Simulation summary

compound & space group & case & functional & remark & result & expt. \\
\hline
Ti$_{2}$Ag$_{4}$Ni$_{2}$B & #139 & on the lattice of Ti2Rh4Ni2B & r2SCAN & - & electronic density of states near the Fermi level (within about 0.2 eV) 0.794 states/eV per atom; spin polarization near the Fermi level 46.53 %; maximum spin magnetic moment on a single atom 1.266 Bohr magnetons & - \\
Ba3OS2 & P-3m1 & +2.4% uniaxial strain along [1-100] & PBEsol & - & calculated minimum vertical band gap 2.026 eV & - \\
NaBC & P63/mmc & -3% biaxial strain in the (0001) plane & TM & - & E$_{strain}$ 31.70 meV per atom; mean in-plane stress σ$_{∥}$ (positive = tensile) -19.14 GPa & - \\
Ti3NbW2Al2 & I4mm & - & PBEsol & - & volume per atom 16 Å³/atom & - \\
Pt2Ag3Au3 & Fmmm & - & PBEsol & - & E$_{f}$ 0.0 eV per atom & - \\
Sr$_{3}$Ta$_{2}$O$_{8}$ & #166 & - & PBEsol & doubtful: the cell is unstable against strain in DFT & second-order elastic constant C$_{11}$ 104.8 GPa; second-order elastic constant C$_{12}$ 47.54 GPa; second-order elastic constant C$_{13}$ 74.56 GPa; second-order elastic constant C$_{33}$ 223.6 GPa; second-order elastic constant C$_{44}$ -16.39 GPa & - \\
6H-PbI2 & P3m1 & - & rVV10 & without LO-TO splitting & highest optical phonon frequency at Γ 121 cm^-1 & PbI2 (layered hexagonal, P-3m1): highest zone-centre phonon = 94.1 cm⁻¹ (film, 300 K, Raman) \\
ordered Mg$_{0.125}$Hg$_{0.25}$Zn$_{0.625}$Te & #156 & - & M06-2X & - & calculated minimum vertical band gap 3.713 eV & - \\
KAuH$_{2}$ & #166 & - & PBEsol & - & Debye characteristic temperature from elastic data 103.7 K & - \\
PbB$_{2}$HfS$_{6}$ & #148 & - & MACE-MPA-0 (machine-learned potential) & - & E$_{f}$ -0.7 eV per atom & - \\
BaAu$_{3}$Si & #160 & - & PET-MAD-S 1.6 (machine-learned potential) & without LO-TO splitting & highest optical phonon frequency at Γ 298 cm^-1 & - \\
AlRhF$_{6}$ & #148 & - & LDA & - & bulk modulus 64 GPa & - \\
La$_{4}$N$_{2}$Te$_{3}$ & #15 & - & rev-vdW-DF2 & - & electron effective mass m* 0.91 mₑ & - \\
Ca$_{2}$CdP$_{2}$ & #156 & - & r2SCAN & - & electron effective mass m* 0.14 mₑ & - \\
Ni$_{2}$Al$_{3}$ & #139 & - & PBEsol & - & E$_{f}$ -0.5 eV per atom & Ni2Al3 (hexagonal, P-3m1): formation enthalpy = -282.4 kJ/mol (298 K) \\
In$_{3}$Se$_{2}$S$_{2}$ & #12 & - & r2SCAN+D3(BJ) & - & electronic density of states near the Fermi level (within about 0.4 eV) 0.183 states/eV per atom & - \\
PtAg$_{3}$ & #221 & at 4 GPa & OFR2 & - & volume per atom 16 Å³/atom & - \\
CaOBr & #12 & - & rSCAN & - & calculated minimum vertical band gap 3.650 eV & - \\
CrS (chromous sulfide) & #194 & - & r2SCAN+rVV10 & not the ground state; doubtful & Fermi-surface average of v$_{F}$ 2.941 10⁵ m/s & - \\
CdSe (cadmium(II) selenide) & #160 & - & WC & - & volume per atom 28 Å³/atom & CdSe (P63mc): volume = 28.05 Å³/atom (diffraction) \\
Ag$_{2}$CuGaF$_{6}$ & #12 & - & PBEsol & - & Debye characteristic temperature from elastic data 248.5 K & - \\
ordered CuGa$_{0.5}$Al$_{0.5}$SeS & #1 & - & r2SCAN & - & E$_{f}$ -0.8 eV per atom & - \\
ordered Si$_{0.5}$Sn$_{0.5}$ & #187 & at 1 GPa & r2SCAN & - & volume per atom 27 Å³/atom & - \\
MgYNO & #26 & - & MACE-MPA-0 (machine-learned potential) & - & Hill-averaged shear modulus G$_{H}$ 51.94 GPa; polycrystalline Young's modulus (Hill) 135.8 GPa; Poisson's ratio (Hill) 0.307; polycrystalline P-wave velocity 6.754 km/s; transverse sound velocity v$_{t}$ of the polycrystalline aggregate 3.564 km/s; Debye characteristic temperature from elastic data 486.0 K & - \\
CaIrRuSn$_{2}$ & #119 & - & LDA & - & wavenumber of the lowest-lying optical phonon at the Brillouin zone centre (negative if imaginary) 60.43 cm^-1 & - \\
Pd5Ag & P4/mmm & - & LDA & - & electronic density of states near the Fermi level (within about 0.2 eV) 1.753 states/eV per atom & - \\
Na$_{2}$CdSnSe$_{2}$S$_{2}$ & #5 & - & r2SCAN & - & E$_{f}$ -0.9 eV per atom & - \\
LuIn$_{3}$O$_{4}$F$_{4}$ & #1 & - & r2SCAN & - & orientationally averaged electronic relative permittivity ε$_{r}$,∞ 3.393; long-wavelength index of refraction (isotropic average) 1.842 & - \\
ordered CdS$_{0.4}$Se$_{0.4}$Te$_{0.2}$ & #44 & - & HSE06 & - & calculated minimum vertical band gap 1.360 eV & - \\
MgSc$_{2}$Al & #225 & - & LDA & without LO-TO splitting & highest optical phonon frequency at Γ 290 cm^-1 & - \\
Cd$_{4}$GeS$_{5}$ & #139 & on the lattice of Cd4SnS5 & PBEsol & - & electronic density of states near the Fermi level (within about 0.2 eV) 0.070 states/eV per atom & - \\
Zr$_{3}$S$_{4}$Te$_{2}$ & #164 & +1% biaxial strain in the (0001) plane & r2SCAN+rVV10 & without LO-TO splitting & highest optical phonon frequency at Γ 315 cm^-1 & - \\